Calculated properties

r2SCAN+rVV10 run on Pt₄NiAlCo₄ in Cmmm, #65 finished: net magnetization = 0.95 μB per atom
hybrid DFT (HSE06) run on Ba2SiSSe3 in P21/m, P substituting for Se (site 1 of 2), 16.7% P finished: lattice constant a = 6.883 Å, unit cell dimension b = 7.049 Å, cell parameter along the c axis = 9.129 Å, ⟨d_NN⟩ at the dopant site = 2.228 Å, change in cell volume per atom = -1.968 %
DFT (r2SCAN) run on Ba₃SiO in Imma, #74, neutral Si vacancy, 30-atom cell finished: M_tot per cell = 1.926 μ_B, maximum site-projected spin moment = 0.090 μ_B
r2SCAN+D3(BJ)-ATM run on RhPt₂Bi₄ in C2/m, #12, (001)-oriented surface, 18.2 Å film (remark: doubtful: it includes the strain energy of another functional's geometry) finished: surface energy per unit area = 1.21 J/m2
HSE12s run on RaAg₂SiS₄ in I222, #23 finished: computed VBM–CBM gap = 2.14 eV
MACE-MPA-0 (machine-learned potential) run on Hf₃MoC₄ in P1̄, #2, Si dopant on a C site (next to 5 Hf and 1 Mo), 1 in 16 finished: substitution energy E_sub = 3.08 eV
optB86b-vdW run on Zn₄Ga₅Al₂ in C2/m, #12, (100)-oriented surface, 10.4 Å film finished: WF = 4.20 eV
DFT (r2SCAN) run on LaCo₄B₄ in P4₂/n, #86, Sr dopant on a La site, 1 in 4 finished: substitution energy E_sub = 1.00 eV
DFT (r2SCAN) run on ZnSiO₃ in R3c, #161 finished: mean atomic volume = 8.4 A^3/atom [experimental value: ZnSiO3 (C2/c): volume 11.05 Å³/atom (diffraction)]
DFT (PBEsol) run on Y₂IrSi₂, (100) slab, about 13 Å thick (on the ordered crystal's own axes), with Lu for the outermost Y finished: mean NN distance = 2.625 Å, vertical height h between the lowest and highest atoms = 11.79 Å, shortest interatomic distance between a substituted site and the remainder of the film = 2.845 Å
hybrid DFT (HSE06) run on NiSe in P4₂/mnm, #136, (001)-oriented surface, 10.7 Å film (remark: doubtful: it includes the strain energy of another functional's geometry) finished: surface energy per unit area = 0.62 J/m2
DFT-LDA run on La₂Y₃ScTe₆ in P1̄, #2, neutral La antisite on the Y site (site 1 of 2), 36-atom cell finished: average DOS within approximately ±0.4 eV of the Fermi level = 0.654 states/eV per atom
PET-OMat-S (machine-learned potential) run on HgZn₂SSe₂ in Imm2, #44 finished: bulk modulus B_0 = 54 GPa
hybrid DFT (HSE06) run on KGeVCl₆ in P312, #149, (112̄0)-oriented surface, 9.8 Å film finished: mean NN distance = 2.418 Å, film thickness t from the outermost nuclear positions = 10.27 Å, min. internuclear distance = 2.199 Å
hybrid DFT (HSE06) run on UN₂ in Fm3̄m, #225, (111)-oriented surface, 18.1 Å film finished: CBM depth below vacuum = 4.42 eV
DFT (r2SCAN) run on Y3AgZn2 in P4/mmm, (101) surface, 10.1 Å film finished: computed VBM–CBM gap = 0.00 eV
r2SCAN+D3(BJ)-ATM run on Ca4IrO6 in R-3c, Sb substituting for Ir, 1 in 4 finished: M_tot per cell = 2 μ_B, maximum site-projected spin moment = 0.516 μ_B
DFT (PBEsol) run on ReCr₂O₆ in P4₂/mnm, #136, (100)-oriented surface, 9.0 Å film finished: maximum site-projected spin moment = 2.261 μ_B
DFT (r2SCAN) run on In₅PAs₄ in Imm2, #44, (010)-oriented surface, 10.7 Å film finished: CBM depth below vacuum = 4.08 eV
BLYP run on Nb₂IrRh in P4/mmm, #123 (remark: doubtful: it includes the strain energy of another functional's geometry) finished: ΔH_f = -0.47 eV per atom
DFT (r2SCAN) run on WRu₂Al in Fm3̄m, #225, neutral Ru vacancy, 32-atom cell finished: mean radial displacement of the defect's first coordination shell (positive outward) = -0.091 Å, maximum host-atom displacement = 0.146 Å
DFT (r2SCAN) run on Ga3B2P5 in R3m, neutral B vacancy (site 2 of 2), 30-atom cell finished: computed electronic gap between occupied and empty levels = 0.000 eV
DFT (r2SCAN) run on Sn₂Ge₃SeTe₄ in Imm2, #44, (100)-oriented surface, 6.3 Å film finished: IP = 4.60 eV
DFT (r2SCAN) run on La₂YAg in C2/m, #12 finished: lattice constant a = 7.528 Å, unit cell dimension b = 7.528 Å, cell parameter along the c axis = 9.473 Å
OFR2 run on TaWMo₄Al₂ in R3̄m, #166, neutral Al antisite on the Mo site (8-fold site), 32-atom cell, from the pure elements (remark: doubtful: it includes the strain energy of another functional's geometry) finished: ΔE_f = -0.68 eV
DFT (PBEsol) run on K₂PtTe₂ in Immm, #71 (remark: doubtful) finished: m_e* = 0.37 mₑ
r2SCAN+rVV10 run on PbAl₂ZrO₆ in R3, #146, neutral Zr antisite on the Pb site, 70-atom cell, from the pure elements finished: ΔE_f = -1.44 eV
DFT (PBEsol) run on Y₂RhPd in Fm3̄m, #225, (110)-oriented surface, 7.3 Å film finished: surface energy per unit area = 1.29 J/m2
r2SCAN+D3(BJ) run on Ru₂Cl₅Br in Amm2, #38, Se dopant on a Cl site (site 1 of 3), 1 in 20 finished: average DOS within approximately ±0.4 eV of the Fermi level = 0.670 states/eV per atom
N12 run on Ca₃SiO in Imma, #74, Bi dopant on a Si site, 1 in 8 (remark: doubtful) finished: substitution energy E_sub = -0.74 eV
hybrid DFT (HSE06) run on Ca₂LaRuO₆ in R3̄, #148, Ir dopant on a Ru site, 1 in 4 (remark: doubtful) finished: computed widest band gap in the vicinity of the Fermi level = 1.233 eV
DFT (PBEsol) run on SmRu3B2 in P6/mmm, La substituting for Sm, 1 in 6 finished: lattice constant a = 5.520 Å, cell parameter along the c axis = 2.956 Å, ⟨d_NN⟩ (dopant site, 20-fold coordination) = 3.146 Å, change in cell volume per atom = 0.443 %